With r²SCAN, we obtain for AlGaGe4Ni4Si2 [No. 1] (1/1 SL) a volume per atom of 13.9 Å^3/atom.
With GGA-PBEsol, we obtain for Pb2Pd2SSe [No. 7] (2/2 SL) a volume per atom of 20.9 Å^3/atom.
With r²SCAN, we obtain for zirconium titanium germanide (ZrTiGe4) [No. 22] (1/1 SL) a volume per atom of 17.0 Å^3/atom.
With r²SCAN, we obtain for cubic BaO3Zr [No. 221] a volume per atom of 14.9 Å^3/atom. Measurements on it find a volume of 14.73 Å³/atom (diffraction).
With r²SCAN, we obtain for MoRh [P4/mmm] a volume per atom of 14.5 Å^3/atom.
With r²SCAN, we obtain for BaCaZn2Bi2H2 [Pm] (2 + 2 superlattice) a volume per atom of 22.7 Å^3/atom.
With r²SCAN, we obtain for AsMgPSn [No. 9] a volume per atom of 26.2 Å^3/atom.
With GGA-PBEsol, we obtain for wurtzite SZn [No. 186] a volume per atom of 19.3 Å^3/atom. Experimentally, it has a volume of 19.81 Å³/atom (diffraction).